ordered Sn₀.₂₅Si₀.₇₅ (space group Fmm2, No. 42)
functional: optB88-vdW
average volume per atom: 25.3 Å³ per atom

B2 CoAl
functional: DFT (PBE)
average volume per atom: 11.6 Å³ per atom

K₂AgCl₃ (space group I4/mmm, No. 139)
functional: DFT (PBE)
average volume per atom: 28.8 Å³ per atom

HfTiO4 (space group I41/amd)
functional: MACE-MPA-0+D3(BJ) (machine-learned potential)
average volume per atom: 12.2 Å³ per atom

ordered Zn₀.₅Cd₀.₅S (space group P4̄m2, No. 115)
functional: PBEsol+D3(BJ)
average volume per atom: 21.2 Å³ per atom

Sr₂TiSnO₆ (space group I4/m, No. 87)
functional: PET-MAD-S 1.6 (machine-learned potential)
average volume per atom: 12.6 Å³ per atom

ordered Cd₀.₅Hg₀.₅S₀.₂₅Se₀.₇₅ (space group Pm, No. 6)
functional: Stillinger-Weber (force field)
average volume per atom: 27.2 Å³ per atom

In₃PbAl₈ (space group P3̄m1, No. 164)
functional: MACE-MPA-0 (machine-learned potential)
remark: doubtful: it relaxed to a cell whose proportions differ from the given one's by over 8%
average volume per atom: 20.9 Å³ per atom

ZrSiO₄ (space group C2, No. 5)
functional: rigid-ion Morse (force field)
average volume per atom: 24.4 Å³ per atom
lab value: ZrSiO4 (I41/amd): volume = 10.88 Å³/atom (diffraction)

6H-ZnS
functional: DFT (PBEsol)
average volume per atom: 19.2 Å³ per atom
lab value: ZnS (16-layer polytype, P63mc): volume = 19.78 Å³/atom (diffraction)

ordered CdS₀.₅Se₀.₅ (space group P3m1, No. 156)
functional: DFT (PBEsol)
average volume per atom: 26.3 Å³ per atom

TiTaSiGe (space group Cm, No. 8)
functional: DFT (PBE)
average volume per atom: 16.1 Å³ per atom

Ge2TeS (space group P4/mmm)
functional: MACE-MPA-0 (machine-learned potential)
average volume per atom: 23.8 Å³ per atom

YSc₂AlN₄ (space group Cmmm, No. 65)
functional: DFT (PBE)
average volume per atom: 11.6 Å³ per atom

ordered CsPbCl₁.₅IBr₀.₅ (space group Pmmm, No. 47)
functional: MACE-MPA-0 (machine-learned potential)
average volume per atom: 43.7 Å³ per atom

Ti4Ni4PtGeSi2 (space group Pm)
functional: PET-OMat-S (machine-learned potential)
average volume per atom: 13.9 Å³ per atom

ordered Al₀.₂Ga₀.₈Sb (space group Cm, No. 8)
functional: PET-OMat-S (machine-learned potential)
average volume per atom: 30.1 Å³ per atom

ordered Mg₀.₇₅Zn₀.₂₅Se₀.₂₅S₀.₇₅ (space group Pm3̄m, No. 221)
functional: SevenNet-l3i5 (machine-learned potential)
average volume per atom: 18.4 Å³ per atom

Ag₃Au (space group P3̄m1, No. 164)
functional: EAM (force field)
average volume per atom: 17.0 Å³ per atom

MgAl₂N₂ (space group R3̄m, No. 166)
functional: DFT (PBE)
average volume per atom: 11.5 Å³ per atom

FeTaO4 (space group Cmcm)
functional: r2SCAN meta-GGA
average volume per atom: 13.0 Å³ per atom

ordered Al₀.₂₅In₀.₅Ga₀.₂₅As (space group P4̄2m, No. 111)
functional: DFT-LDA
average volume per atom: 24.6 Å³ per atom

ordered Na₀.₅Li₀.₅Cl (space group P4/mmm, No. 123)
functional: r2SCAN meta-GGA
average volume per atom: 19.6 Å³ per atom

ordered Sn₀.₅Ge₀.₅S₀.₅Se₀.₅ (space group Pmc2₁, No. 26)
functional: DFT (PBEsol)
average volume per atom: 22.6 Å³ per atom

Sc4AlInN6 (space group Cmmm)
functional: PET-MAD-S 1.6+D3(BJ) (machine-learned potential)
average volume per atom: 11.0 Å³ per atom

ZnZrO₃ (space group R3c, No. 161)
functional: SevenNet-l3i5 (machine-learned potential)
average volume per atom: 12.2 Å³ per atom

AgBiAsI (space group R3m, No. 160)
functional: PET-OMat-S (machine-learned potential)
average volume per atom: 29.0 Å³ per atom

ordered Mg₀.₅Zn₀.₅Te (space group Cm, No. 8)
functional: PET-OMat-S (machine-learned potential)
average volume per atom: 32.0 Å³ per atom

Ba₂ZrSnO₆ (space group Fm3̄m, No. 225)
functional: SCAN
average volume per atom: 14.4 Å³ per atom

HfSnSe2Te2 (space group Pm)
functional: PBE+D3(BJ)
average volume per atom: 28.5 Å³ per atom

ordered Sn₀.₁₂₅Si₀.₃₇₅Ge₀.₅ (space group P4̄3m, No. 215)
functional: DFT (PBE)
average volume per atom: 23.7 Å³ per atom

α-cristobalite SiO₂ (space group P4₁2₁2, No. 92)
functional: rigid-ion Morse (force field)
average volume per atom: 13.3 Å³ per atom
lab value: volume = 14.35 Å³/atom (diffraction)